{"compound": "monoclinic BaCa7N4", "space_group": "P21/m, #11", "method": "DFT-LDA", "volume [Å^3/atom]": 22.4}
{"compound": "orthorhombic PrPt(110) slab", "space_group": "Pnma, #62", "method": "RPA, on RPBE's structures", "adsorption energy of CO in the random phase approximation [eV]": -0.96}
{"compound": "orthorhombic Cr4GaB4", "space_group": "Immm, #71", "method": "r2SCAN meta-GGA", "volume [Å^3/atom]": 9.3}
{"compound": "orthorhombic NiGa16Sn7O40", "space_group": "Pmm2, #25", "method": "DFT (PBEsol)", "ΔHf [eV per atom]": -1.73}
{"compound": "trigonal CsHfReN4", "space_group": "P-3, #147", "method": "r²SCAN+rVV10", "ΔHf [eV per atom]": -0.81}
{"compound": "La10Cu7O22", "space_group": "Cmmm", "method": "r²SCAN+U+rVV10", "bulk modulus B0 [GPa]": 142}
{"compound": "monoclinic MgAl2GeP4", "space_group": "Pc, #7", "method": "r2SCAN meta-GGA", "ΔHf [eV per atom]": -0.55}
{"compound": "Ruddlesden–Popper K2SrTa2O7", "method": "r2SCAN meta-GGA", "volume [Å^3/atom]": 14.4, "lab value": "volume = 14.42 Å³/atom (diffraction)"}
{"compound": "CaZnMoO5", "space_group": "C2/m", "method": "r²SCANh", "calculated direct band gap [eV]": 3.94, "calculated SOC-corrected band gap [eV]": 3.85, "density [g/cm3]": 3.48, "E_compound − E_competing phases [meV atom⁻¹]": 143}
{"compound": "monoclinic Na8Ta9N18", "space_group": "C2/m, #12", "method": "r2SCAN meta-GGA", "shear modulus G [GPa]": 80, "Young's modulus E [GPa]": 197}
{"compound": "rhombohedral Na3LiSi3B9", "space_group": "R-3m, #166", "method": "r2SCAN meta-GGA", "volume [Å^3/atom]": 12.7}
{"compound": "Hf3SiO8", "space_group": "P-43m", "method": "HSE06 hybrid DFT", "calculated direct band gap [eV]": 6.10}